Compound & Space group & Case & Theory & Remark & Result & experimental value \\
\hline
FeB-type TiSi & Pnma & - & SCAN & doubtful: it includes the strain energy of another functional's geometry & E_f -0.77 eV atom⁻¹ & formation enthalpy = -143 kJ/mol (mass spectrometry) \\
ordered Mg0.25Zn0.75O & Pmm2 & -2% (001) biaxial strain & rigid-ion Morse (force field) & without LO-TO splitting & top zone-centre optical mode 648 cm⁻¹ & - \\
CdSeO3 & Pnma & +2.4% biaxial strain in the (010) plane & DFT-HSE06 & - & calculated smallest direct gap 4.857 eV & - \\
MnO6Sr2Ti & P4/mmm & +2% [100] uniaxial strain & HSE03 & not the ground state & max. atomic spin moment ms 2.785 μ_B & - \\
WMoS4 & Pm & +0.75% biaxial strain in the (001) plane & rev-vdW-DF2 & - & cell volume per atom 18.2 Å^3/atom & - \\
HfLi2MoO6 & R3 & -1% [0001] uniaxial strain & DFT-PBEsol & - & cell volume per atom 10.5 Å^3/atom & - \\
GePbSn2 & P3m1 & -3% [0001] uniaxial strain & rev-vdW-DF2 & - & cell volume per atom 34.7 Å^3/atom & - \\
YSc2InN4 & I4/mmm & - & PET-OMAD-S (machine-learned potential) & - & GH 116.7 GPa; VRH-averaged elastic modulus E 288.5 GPa; C11 333.1 GPa; C12 91.02 GPa; C13 114.9 GPa; C33 337.8 GPa & - \\
antiperovskite CCo3Mg & - & - & DFT-PBE & - & cell volume per atom 10.7 Å^3/atom & - \\
chromium diiodide & - & sheet & DFT-HSE06 & - & max. atomic spin moment ms 3.849 μ_B & - \\
copper cobalt tin selenide & Fmm2 & - & WC & - & calculated E_gap 0.00 eV & - \\
HgZnS2 & P3m1 & - & SevenNet-l3i5 (machine-learned potential) & - & cell volume per atom 23.5 Å^3/atom & - \\